| Compound | Space group | Method | Lattice constant a [Å] | Lattice constant b [Å] | Lattice constant c [Å] | Density [g/cm³] | Mean distance to the nearest neighbour [Å] | Β of the conventional cell [°] | experiment |
|---|---|---|---|---|---|---|---|---|---|
| ZrCl4 (zirconium chloride) | P2/c | PBE+D3(BJ) | 6.300 | 7.372 | 6.195 | 2.841 | 2.392 | 108.8 | a = 6.361, b = 7.407, c = 6.256 Å (X-ray diffraction, on the paper's own axes), density 2.8 g/cm³ (monoclinic) |